GFN1-xTB (tight binding) predicts that In4NPAs2 (P-42m) (at 1 GPa) has a volume of 24.0 Å^3/atom.

PBEsol gives Pb₂ZrTiO₆ (P4mm, no. 99) a relative total energy (Pmm2 phase taken as zero) of -9.30 meV/atom.

PET-OMAD-S (machine-learned potential) gives CSi₃ (P3m1, no. 156) (+1% axial strain along [0001] at fixed cross-section) (remark: without LO-TO splitting) a maximum zone-center phonon frequency (no LO-TO splitting) of 680 1/cm.

LDA gives an atomically thin sheet of Bi₂Se₂Te an ionization potential of 6.09 eV.

PET-OMat-S (machine-learned potential) predicts that thortveitite-type Mg2As2O7 (C2/m) (-1% uniaxial strain along [100]) has a volume of 12.3 Å^3/atom. Measurements on unstrained Mg2As2O7 (C2/m) find a volume of 11.77 Å³/atom (diffraction).

rSCAN gives cubic Ag₂O a calculated minimum vertical band gap of 0.241 eV. In the lab, it shows a band gap of 1.46 eV (p-type).

PET-OMat-S (machine-learned potential) gives SnGe₄S₂Se₃ (R3m, no. 160) (-1% isotropic strain within the (101̄0) plane) an energy relative to the unstrained structure of 0.866 meV/atom and a mean biaxial stress (tension positive) of -0.574 GPa.

WC gives WMo₆C₇ (P6̄m2, no. 187) (under an applied pressure of 6 GPa) a calculated VBM–CBM gap of 0.00 eV.

r2SCAN gives an atomically thin sheet of MoTe₂ (+4.5% in-plane uniaxial strain perpendicular to the shortest lattice vector, other dimensions fixed) an E_vac − E_CBM of 4.22 eV.

PBEsol predicts that Ag₂InSn (P3m1, no. 156) (-1% isotropic strain within the (0001) plane) has an out-of-plane strain ε⊥ for the (0001) orientation of 0.948 %.

r2SCAN predicts that MgZnO2 (Pmc21) (+1.6% uniaxial strain along [100]) has a volume of 11.9 Å^3/atom.

PBEsol predicts that CdHgSeTe (R3m, no. 160) has an a of 4.466 Å, a c-axis lattice parameter of 21.83 Å, a density ρ of 6.863 g/cc and a nearest-neighbor distance averaged over all atoms of 2.697 Å.